Computed values

| crystal | symmetry | method | remark | atomic volume [Å3/atom] | measured |
|---|---|---|---|---|---|
| IrNi2RuCu2 | C2/m | HSE06 hybrid DFT | - | 12.1 | - |
| ScHfAg | Pnma, #62 | r2SCAN meta-GGA | - | 20.8 | - |
| CsCuO | I4/mmm, #139 | r2SCAN+D3(BJ) | - | 23.9 | CsCuO (Ama2): volume = 25.60 Å³/atom (diffraction) |
| Mg₄LaCePtCu | Amm2, #38 | DFT-LDA | - | 21.4 | - |
| TiCrP₈ | C2, #5 | MS0 | doubtful | 16.4 | - |
| ZrNb2CN2 | P-3m1 | r2SCAN meta-GGA | - | 11.4 | - |
| Pt₂AuPd₅ | I4/mmm, #139 | EAM (force field) | - | 14.9 | - |
| FeNi6Ga | P4/mmm | MACE-MPA-0 (machine-learned potential) | - | 11.3 | - |
| L21 HoCu₂In | - | DFT (PBEsol) | - | 17.5 | volume = 17.77 Å³/atom (diffraction) |
| aluminium antimonide | P4₂/mnm, #136 | HSE06 hybrid DFT | - | 30.9 | AlSb (F-43m): volume = 28.86 Å³/atom (diffraction) |
| V2MnBr6 | C2/m | rVV10 | not the ground state | 26.2 | - |
| Ni₅Ag₃ | Cmmm, #65 | N12 | - | 12.9 | - |
| tricopper nitride | Pm-3m, #221 | r2SCAN meta-GGA | - | 13.7 | volume = 13.87 Å³/atom (diffraction) |
| Zr₅Sc₃Fe₂Co₆ | C2, #5 | r2SCAN meta-GGA | - | 16.0 | - |
| Co₂Ni₃ | I4/mmm, #139 | SevenNet-l3i5 (machine-learned potential) | - | 10.7 | - |
| Y₈CoCu₃S₄ | Cm, #8 | DFT (PBEsol) | - | 20.5 | - |
| Fe₇InCN | F-43m, #216 | SevenNet-l3i5 (machine-learned potential) | - | 11.0 | - |
| Ba4Hg2As3P | Cm | DFT (PBEsol) | - | 30.9 | - |
| K2TlAgH4 | Imm2 | r2SCAN meta-GGA | - | 18.3 | - |
| Au₃Cu | Pmmn, #59 | DFT (PBEsol) | - | 15.7 | Au3Cu (Pm-3m): volume = 15.76 Å³/atom (diffraction) |
| CaPtSi | Pnma | SevenNet-l3i5 (machine-learned potential) | - | 18.9 | - |
| Nb5Ru6Pt | Immm | r2SCAN meta-GGA | - | 15.6 | - |
| Al₈C₂S₃O₅ | P1, #1 | HSE06 hybrid DFT | - | 14.5 | - |
| Nb₅O₂ | I4/mmm, #139 | rVV10 | - | 14.5 | - |